Simulation summary

LDA (VWN) run on GeNbO₄ in R3̄m finished: electronic DOS in a window of about ±0.2 eV centered on the Fermi energy = 0.265 states/eV per atom
GW (G₀W₀@PBE) run on Cs₂O₆IBr in Cm finished: theoretical band gap = 5.2 eV
PBE+D3(BJ) run on Sc₃InS₃Se₃ in R3m finished: theoretical band gap = 1.2 eV
MACE-MPA-0 (machine-learned potential) run on TiWO₅ in Amm2 finished: frequency of the lowest Γ-point optical mode (negative values denote imaginary frequencies) = -364.2 cm⁻¹
MACE-MPA-0 (machine-learned potential) run on Be₂YNbSi₂ in P3̄m1 finished: incompressibility = 125 GPa
HSE06 hybrid DFT run on La₂InGaO₆ in R3 finished: theoretical minimum vertical band gap = 5.396 eV
r2SCAN meta-GGA run on RuCoPtNi in Pmmm finished: magnetization M = 1.3 μ_B/atom
DFT (PBE) run on Sc₂Cr₅C₄ in Pbam finished: magnetization M = 0.0 μ_B/atom
DFT (PBE) run on HfNbTi₂O₈ in Cm, (001) biaxial strain, ε = +0.75% (remark: doubtful) finished: electronic DOS in a window of about ±0.4 eV centered on the Fermi energy = 0.363 states/eV per atom
GW (G₀W₀@PBE) run on Cu₂InAlO₄ in P3̄m1 finished: theoretical band gap = 1.7 eV
DFT (PBEsol) run on NiAs-type MoN in P6₃/mmc, +2.4% axial strain in the [0001] direction finished: volume per atom = 10 Å³ per atom; vs experiment: unstrained MoN (P63mc): volume 10.01 Å³/atom (diffraction)
MACE-MPA-0 (machine-learned potential) run on Al2InGa3N3As3 in P31m finished: incompressibility = 79 GPa
DFT (PBEsol) run on Y₂Si₂O₇ in P2₁/m (remark: without LO-TO splitting) finished: highest Γ-point phonon frequency = 1027 cm⁻¹
DFT (PBE) run on CuAu-ordered AlInAs₂, +1.6% axial strain in the [110] direction finished: hole effective mass (harmonic mean over directions) = 0.113 m_e, energy relative to the unstrained structure = 1.276 meV per atom, uniaxial stress (tension positive) = 0.975 GPa
SevenNet-0+D3(BJ) (machine-learned potential) run on In₃GaO₆ in R3 finished: volume per atom = 12 Å³ per atom
revTPSS run on rhombohedral Ni₃S₂ finished: electronic DOS in a window of about ±0.2 eV centered on the Fermi energy = 0.420 states/eV per atom